Within DFT (PBEsol), cubic ZrRu2Sn intermetallic (space group Fm-3m, #225) (-0.5% (001) biaxial strain) (remark: without LO-TO splitting) is found to have a highest Γ-point phonon frequency of 217 cm⁻¹.
Within HSE06 hybrid DFT, tetragonal ZrAgAu intermetallic (space group I4mm, #107) is found to have a lowest zone-center optical phonon frequency (negative if imaginary) of 108.0 cm⁻¹.
tetragonal lead(IV) oxide (space group I4/m, #87) (-1.5% uniaxial deformation along [110]) was studied in CHGNet 0.3.0 (machine-learned potential) (remark: without LO-TO splitting), where its highest Γ-point phonon frequency equals 555 cm⁻¹. In the lab, unstrained PbO2 (P42/mnm) shows a highest zone-centre phonon of 653 cm⁻¹ (Raman).
hcp Fe (space group P63/mmc) (+0.75% biaxial strain in the (11-20) plane) was studied in DFT-LDA, where its lowest zone-center optical phonon frequency (negative if imaginary) equals 248.9 cm⁻¹.